DFT results

| Compound | Symmetry | System | observed | Theory | Result |
|---|---|---|---|---|---|
| AlRh2Ti | I4/mmm | - | - | DFT (PBEsol) | bulk resistivity at room temperature 28.2 μΩ·cm |
| hcp Al | P6_3/mmc | +0.8% uniaxial strain along [0001] | unstrained Al (Fm-3m): volume 16.60 Å³/atom (diffraction) | SevenNet-0 (machine-learned potential) | V/N 16.5 Å³ per atom |